First-principles data

Formula & Space group & System & measured & Functional & Remark & Result \\
\hline
SnSe & Fmm2 & at 4 GPa & - & r2SCAN+rVV10 & - & average DOS within approximately ±0.2 eV of the Fermi level 0.187 states/eV per atom; average band velocity magnitude at E$_{F}$ 5.928 10⁵ m/s \\
Ti$_{4}$TaV$_{3}$Mn$_{2}$ & No. 38 & - & - & r2SCAN & - & atomic volume 14.5 Å^3/atom \\
PbGeSiN$_{4}$ & No. 74 & - & - & r2SCAN & doubtful & average lattice thermal conductivity at 300 K 6.045 W/m-K \\
Se & C2/m & - & Se (P21/c): volume = 30.28 Å³/atom (diffraction) & rVV10 & - & atomic volume 29.3 Å^3/atom \\
NbSbP₂O₁₀ & P4mm, #99 & +0.8% biaxial strain in the (001) plane & - & PBEsol & - & frequency of the lowest Γ-point optical mode (negative values denote imaginary frequencies) -57.58 cm^-1 \\
CaRhZn2 & R3m & - & - & r2SCAN & - & ab-plane electron-phonon resistivity at 300 K 21.47 μΩ-cm; phonon-limited resistivity along the c axis at 300 K 75.74 μΩ-cm; dimensionless electron–phonon coupling λ$_{el}$-ph 0.561; mean free path of electrons at 300 K 5.862 nm \\
YTaN$_{2}$O & No. 46 & - & YTaN2O (alloy, Pnma): band gap = 2.1 eV (diffuse reflectance) & WC & - & calculated band gap E$_{g}$ 1.04 eV \\
Mg4SSe2Te & C2/m & - & - & LDA & - & calculated lowest direct band-gap energy E$_{dir}$ 0.955 eV \\